We ran HSE06 on Ga₅P₂As₂Sb in R3m and found that its computed bandgap energy is 0.50 eV.
We ran HSE06 on Zn₂HgBeTe₄ in I4̄ and found that its computed bandgap energy is 1.91 eV.
When spinel CdGa2O4 in Fd-3m is calculated with PBEsol (remark: without LO-TO splitting), the top zone-centre optical mode is 692 cm-1.
We ran r2SCAN on IrKS₂ in R3m (-1.5% uniaxial deformation along [0001]) and found that its volume is 20.0 Å³ per atom.
When WTaTi₂C₄ in P2/m is calculated with r2SCAN, the E_form is -0.76 eV per atom.
When tetragonal YC2 in I4/mmm (-2% biaxial strain in the (001) plane) is calculated with HISS, the volume is 13.3 Å³ per atom. In the lab, unstrained YC2 (I4/mmm) shows a volume of 13.95 Å³/atom (diffraction).
We ran PBEsol on Pt₄RuIrSc₆ in C2/m and found that its E_form is -1.07 eV per atom.
We ran optB88-vdW on Cu₆PtIrRh₄ in Cm (remark: doubtful: it includes the strain energy of another functional's geometry) and found that its E_form is 0.07 eV per atom.
When WZnCdMgO₆ in R3 is calculated with r2SCAN (remark: without LO-TO splitting), the top zone-centre optical mode is 826 cm-1.
We ran vdW-DF3-opt2 on ZnRh₄Mg₂Si in P4/mmm and found that its DOS within ~0.2 eV of EF is 0.307 states/eV per atom.
When AcZn2PAsN3 in Cm is calculated with PBEsol, the volume is 15.0 Å³ per atom.
We ran HSE06 on Ru₄Sr₂Si₃Ge in Amm2 (at p = 5 GPa) and found that its DOS within ~0.2 eV of EF is 0.156 states/eV per atom.
We ran PBEsol on CoNiZnGa in I-4m2 and found that its E_form is -0.28 eV per atom.
When MgYCu2Si2 in P-3m1 (on the lattice of MgYPt2Si2) is calculated with SCAN, the DOS within ~0.2 eV of EF is 0.327 states/eV per atom.
When scandium niobate in Pnc2 is calculated with BLYP+U (remark: doubtful), the hole conductivity effective mass (directional harmonic mean) is 2.820 m_0.
We ran LDA on ZrSnPt3Se10 in P3m1 and found that its computed bandgap energy is 0.00 eV.
When Pb₇STe₆ in R3̄m is calculated with PBEsol (remark: doubtful), the me* is 0.12 m_0.
We ran EV93 on Ba6SSe3Te2 in C2/m and found that its hole conductivity effective mass (directional harmonic mean) is 0.572 m_0.
When YbCs₂Cl₄ in I4/mmm is calculated with N12 (remark: without LO-TO splitting), the top zone-centre optical mode is 231 cm-1.
When CuIrY₂C in P4/mmm (same cell size and shape as Y₂IrAuC) is calculated with r2SCAN, the avg. NN distance rNN is 2.399 Å and the mean distance d_avg of the 22 nearest atoms from the Cu site is 3.604 Å.
We ran HSE06 on RhAuO₂ in P6₃/mmc and found that its E_form is -0.62 eV per atom.
We ran MS2 on Ag₂La in I4/mmm and found that its DOS within ~0.2 eV of EF is 0.619 states/eV per atom and its ⟨vF⟩ is 4.977 10⁵ m/s.
When ordered Mg₀.₅Cd₀.₅S in P4̄m2 ((001) biaxial strain, ε = -1.2%) is calculated with PBEsol, the strain energy is 1.089 meV per atom and the mean biaxial stress (tension positive) is -0.601 GPa.
When Li2MgBr4 in Cmmm is calculated with HSE06+BSE, the refractive index at 589 nm including excitonic effects is 2.027.
We ran DD-RSH-CAM+SOC on hafnium germanate in I4₁/a and found that its computed smallest direct gap is 7.778 eV.
When Rb₂TeO₂F₄ in C2/m is calculated with r²SCAN+D4, the E_form is -2.27 eV per atom.
We ran LDA on Ga₂At₃ in I4₁/amd ((110) biaxial strain, ε = -1.5%) and found that its volume is 34.2 Å³ per atom.
When Ag₃SbO₄ in P4̄3n is calculated with AM05, the computed bandgap energy is 0.00 eV.
We ran MACE-MPA-0 (machine-learned potential) on Sn₃Ge₈C in P3m1 and found that its volume is 24.4 Å³ per atom.
When stannite Cu2ZnSiTe4 in I-42m (+1.5% uniaxial strain along [110]) is calculated with r2SCAN, the volume is 26.8 Å³ per atom.
We ran PBEsol on Mg5Ni in P4/mmm and found that its DOS within ~0.2 eV of EF is 0.439 states/eV per atom, its intraband plasma frequency ωp (isotropic average) is 6.539 eV, its intraband plasma frequency ωp (E ∥ ab) is 6.544 eV, its Drude plasma frequency for light polarized along c is 6.529 eV, its ρ0λ averaged over transport directions is 10.29 10⁻¹⁶ Ω m² and its product of resistivity and electron mean free path in the ab plane is 9.981 10⁻¹⁶ Ω m².
When AlCuI₄ in I4̄ is calculated with PET-OMAD-S+D3(BJ) (machine-learned potential), the Voigt–Reuss–Hill shear modulus is 10.77 GPa, the VRH Young's modulus is 26.98 GPa, the elastic stiffness constant C11 is 24.84 GPa, the elastic stiffness constant C12 is 10.36 GPa, the elastic stiffness constant C13 is 16.58 GPa and the elastic stiffness constant C33 is 32.06 GPa.